Computed values

1. IrCoGeSi (P2₁), (100) surface, 9.2 Å thin film: optB88-vdW work function φ 4.57 eV
2. Ti3Nb2CN4 (Cm), Bi substituting for Nb (next to 2 C and 4 N), 1 in 6: PBEsol density of electronic states g(E) within roughly 0.4 eV on either side of the Fermi level 0.383 states/eV per atom
3. Pt (Fm-3m): PBE a 3.966 Å; vs expt.: a = 3.92 Å (fcc)
4. Ba₂N (R3̄m), (101̄1) surface, 13.4 Å thin film: PBEsol density of electronic states g(E) within roughly 0.2 eV on either side of the Fermi level 0.568 states/eV per atom
5. PtCoSi₄ (R3̄m): rev-vdW-DF2 (remark: doubtful: it includes the strain energy of another functional's geometry) formation enthalpy -0.44 eV per atom
6. ordered Mg₀.₅Zn₀.₅O (P4/mmm), (110) surface, 8.5 Å thin film: LDA electron affinity χ 3.58 eV
7. In2GaSb3 (Pm), Sn substituting for Sb (site 2 of 6), 1 in 12: r2SCAN a 7.845 Å, unit-cell parameter b 4.520 Å, lattice constant c 11.17 Å, doped-site bond distance d_avg, averaged over the 4 nearest neighbours 2.747 Å, ΔV/V (per-atom volumes) -0.265 %
8. Ga5AlAs6 (P3m1), neutral Al vacancy, 48-atom cell: LDA (remark: doubtful: the moment doesn't fit the electron count, so bands are partly filled on this k-mesh) computed energy gap between occupied and unoccupied states 0.000 eV